cattierite (CoS<sub>2</sub>) by BLYP => K<sub>0</sub> 97 GPa; vs experiment: bulk modulus 94 GPa (X-ray diffraction in a diamond anvil cell)
ZnCr2O4 in Fd-3m by rVV10 => K<sub>0</sub> 180 GPa; vs experiment: bulk modulus 183.1 GPa (spinel)
TiOCl in Pmmn by revPBE+D3 => K<sub>0</sub> 49 GPa; vs experiment: bulk modulus 31 GPa (orthorhombic layered oxyhalide, ambient-pressure phase, 300 K, synchrotron x-ray powder diffraction)
rutile NiF<sub>2</sub> by PBE+D3 (remark: D3 may have made this false) => K<sub>0</sub> 114 GPa; vs experiment: bulk modulus 119 GPa